Calculated properties

## LaAu (Cmcm), -0.5% biaxial strain in the (001) plane
PBEsol results
DOS within ~0.2 eV of E_F: 0.720 states/eV per atom
average electron speed at the Fermi level: 4.381 10⁵ m/s
energy difference ΔE with respect to the unstrained lattice: 0.292 meV per atom
mean in-plane stress σ_∥ (positive = tensile): -0.396 GPa

## PdPt₃SiGe₃ (Pm), -1.5% biaxial strain in the (001) plane, other dimensions held
r2SCAN results
DOS within ~0.2 eV of E_F: 0.265 states/eV per atom
energy difference ΔE with respect to the unstrained lattice: 8.763 meV per atom
mean in-plane stress σ_∥ (positive = tensile): -5.825 GPa

## Ag₂BaMgP₂O₈ (P-3m1)
PBEsol results
average electron effective mass: 0.42 m₀

## Cs₄CrO₄ (C2/c)
PBE+U results
formation enthalpy: -1.8 eV per atom
experiment: Cs4CrO4 (phase not stated): formation enthalpy = -1588.5 kJ/mol (298 K, calorimetry)

## Ti₂W₂Co₅Ni (P4/mmm)
PBEsol results
total magnetic moment per atom: 0.5 μB/atom

## bismuth tellurium chloride (P6₃mc), +0.75% uniaxial strain along [0001]
r2SCAN+D3(BJ) results
atomic volume: 33 Å³/atom

## platinum disulphide (P-3m1), +0.8% biaxial strain in the (0001) plane
LDA results
lowest optical-branch frequency at the BZ center (negative for an imaginary mode): 291.0 cm-1

## ordered Sn₀.₆Si₀.₄ (R3m)
PBE results
remark: doubtful
DOS within ~0.2 eV of E_F: 0.126 states/eV per atom

## tungsten triselenide (P-42₁m)
LDA results
remark: doubtful: it includes the strain energy of another functional's geometry
ΔE relative to P4/ncc: 288.6 meV per atom

## lithium metathioborate (P3m1), +2% uniaxial strain along [0001], other dimensions held
LDA results
mean nearest-neighbour distance: 1.953 Å
min. B–1NN distance: 1.757 Å
longest B–X distance (X = first-shell neighbor): 1.757 Å

## chromium(III) tantalate (Pmn2₁)
r2SCAN results
remark: doubtful
average electron effective mass: 2.07 m₀

## MgSn2O3, sheet, +4% uniaxial strain along a shortest lattice vector
PBE results
ionization energy: 4.8 eV

## rock-salt LiCl (Fm-3m), +2% biaxial strain in the (001) plane
r2SCAN+D3(BJ) results
remark: doubtful; without LO-TO splitting
top zone-centre optical mode: 212 cm-1
experiment: LiCl (Fm-3m): highest zone-centre phonon = 201 cm⁻¹ (film, far-infrared transmission)

## CoFe₂ (Fmmm), -3% biaxial strain in the (001) plane
PBE results
atomic volume: 11 Å³/atom

## zinc-blende gallium mononitride (F-43m)
HSE06 results
computed minimum direct energy gap: 2.847 eV
experiment: band gap = 3.27 eV (zinc-blende, approximate value)

## Cs₂KMn₂F₉ (P6₃/mmc)
r2SCAN results
total magnetic moment per atom: 0.6 μB/atom

## Mg₃N₂O₈ (P2₁/c), -1% uniaxial strain along [001]
PBE results
lattice constant a: 4.668 Å
b: 8.442 Å
c: 8.506 Å
density: 2.692 g/cm^3
mean nearest-neighbour distance: 1.532 Å
min. Mg–1NN distance: 1.996 Å

## Pb₃Zr₂TiO₉ (Amm2), at 4 GPa
PET-MAD-S 1.6 (machine-learned potential) results
atomic volume: 14 Å³/atom

## AlNbO4 (P21/c), at 6 GPa
PW91 results
atomic volume: 9 Å³/atom

## ordered Hf₀.₅Zr₀.₅N (P-6m2), -0.5% uniaxial strain along [1-100]
PBE results
computed VBM–CBM gap: 0.0 eV

## ordered MgS₀.₅Te₀.₅ (P3m1), -1% biaxial strain in the (0001) plane
PBEsol results
lowest optical-branch frequency at the BZ center (negative for an imaginary mode): 26.56 cm-1
mean electronic dielectric constant ε_∞: 5.083
zero-frequency electronic refractive index (directional average): 2.255

## Pb₆S₃SeTe₂ (P3m1)
PW91 results
remark: doubtful: it includes the strain energy of another functional's geometry
formation enthalpy: -0.4 eV per atom

## ZrSi₅N₈ (I-4), +0.8% uniaxial strain along [100]
PBE results
atomic volume: 11 Å³/atom

## CoFePtNi₉ (P4mm)
MACE-MPA-0 (machine-learned potential) results
atomic volume: 11 Å³/atom